Simulation summary

Experimentally, Li2ZrF6 (P-31m) has a volume of 11.12 Å³/atom (diffraction).
Q: What does PBE0 give for trigonal Li2ZrF6?
A: The volume is 11.2 Å³/atom.

Task: estimate the revPBE result for EuCdGeSe4 in Ama2.
Answer: volume 29.3 Å³/atom

Measurements on ZrCl4 (P2/c) find a volume of 27.82 Å³/atom (diffraction).
Task: estimate the r²SCAN-L result for ZrCl4 in P2/c.
Answer: volume 28.6 Å³/atom

In the lab, MgI2 (P-3m1) shows a volume of 34.18 Å³/atom (150 K, diffraction).
Task: estimate the SCAN result for CdI2-type MgI2 in P-3m1.
Answer: volume 35.7 Å³/atom

As measured, MnSe2 (Pa-3) has a volume of 22.02 Å³/atom (diffraction).
Q: What does r²SCAN+D4 give for pyrite-type MnSe2 in Pa-3?
A: The volume is 21.6 Å³/atom.

Experiment gives Zr2Ga (I4/mcm) a volume of 20.39 Å³/atom (diffraction).
Q: What does BLYP give for Zr2Ga in I4/mcm?
A: The volume is 21.2 Å³/atom.

Task: estimate the optB88-vdW result for InAlP2 in I-42d.
Answer: volume 23.3 Å³/atom

In the lab, CuI (F-43m) shows a volume of 29.08 Å³/atom (diffraction).
Q: What does r2SCAN give for gamma-CuI?
A: The volume is 27.3 Å³/atom.

In the lab, HgIn2Se4 (I-4) shows a volume of 28.00 Å³/atom (diffraction).
Task: estimate the revPBE result for defect chalcopyrite HgIn2Se4.
Answer: volume 32.0 Å³/atom

In the lab, MgAg (Pm-3m) shows a volume of 18.00 Å³/atom (diffraction).
Task: estimate the PBE+D3 result for B2 MgAg in Pm-3m.
Answer: volume 17.5 Å³/atom

When Ta4AlC3 (P63/mmc) is measured, the volume is 12.64 Å³/atom (293 K, diffraction).
Task: estimate the vdW-DF3-opt2 result for Ta4AlC3 in P63/mmc.
Answer: volume 12.7 Å³/atom

Experiment gives CrCl3 (P3212) a volume of 22.60 Å³/atom (diffraction).
Task: estimate the r²SCANh result for CrCl3 in C2/m.
Answer: volume 23.6 Å³/atom

As measured, TiSi2 (Fddd) has a volume of 14.14 Å³/atom (diffraction).
Task: estimate the HSEsol result for C54 TiSi2.
Answer: volume 13.6 Å³/atom

Q: What does r²SCANh give for LaRu4P12 in Im-3?
A: The volume is 15.4 Å³/atom.

In the lab, TaPd3 (I4/mmm) shows a volume of 15.01 Å³/atom (diffraction).
Task: estimate the r²SCAN+rVV10 result for D022 TaPd3.
Answer: volume 15.0 Å³/atom

Experimentally, K3SmAs2S8 (C2/c) has a volume of 27.49 Å³/atom (220 K, diffraction).
Q: What does LDA give for K3SmAs2S8 in C2/c?
A: The volume is 25.3 Å³/atom.